Computed values

GGA-PBEsol predicts that ZnHg2MgSe4 in P-42m has a volume of 26.4 Å³ per atom. GGA-PBEsol gives Li3PTe4 in I-42m (remark: doubtful: it relaxed to a cell whose proportions differ from the given one's by over 8%) a volume of 28.4 Å³ per atom. HSEsol gives MnNa3H6 in R-3 a volume of 10.5 Å³ per atom. SOGGA11 gives AgCuCa10 in I4/mmm a volume of 41.3 Å³ per atom. vdW-DF-cx predicts that MgZnGeS4 in I-4 has a volume of 21.6 Å³ per atom. r²SCAN gives Cu3AgCo in R3m a volume of 12.7 Å³ per atom. BEEF-vdW predicts that Hg4Se3Te in Cm has a volume of 33.5 Å³ per atom. PET-OMat-S (machine-learned potential) predicts that Rb2SCl6 in Fm-3m (+0.5% uniaxial strain along [111]) has a volume of 29.6 Å³ per atom. r2SCAN-L gives InCd2Ca in Fm-3m a volume of 24.5 Å³ per atom. PET-MAD-S 1.6+D3(BJ) (machine-learned potential) gives In2Ga6Se7S in P3m1 (+1% biaxial strain in the (0001) plane) a volume of 25.5 Å³ per atom. HSE06+D3(BJ) predicts that WSCl4 in P-1 (P = 2 GPa) has a volume of 22.5 Å³ per atom. Measurements on WSCl4 (P-1) at ambient pressure find a volume of 26.27 Å³/atom (diffraction). GGA-PBEsol predicts that RbK4AuP2 in R-3m has a volume of 29.9 Å³ per atom. r²SCAN gives InBiO4 in Cmmm (-1.5% biaxial strain in the (001) plane) a volume of 13.1 Å³ per atom. DFT-LDA predicts that Bi2Na in Fd-3m has a volume of 33.0 Å³ per atom. SCAN+rVV10 predicts that Ge2SSe2Te in P3m1 has a volume of 23.2 Å³ per atom. PET-OMAD-S (machine-learned potential) predicts that Sn5Si7 in P3m1 has a volume of 25.6 Å³ per atom.